Calculated properties

Calculations on Na2In3Ge [P3m1] with DFT-r2SCAN yield a B0 of 37 GPa.
With DFT-r2SCAN, we obtain for antifluorite Be2C a heat of formation of -0.3 eV atom⁻¹. Experiment gives it a formation enthalpy of -117 kJ/mol (298 K, solution calorimetry in hydrochloric acid).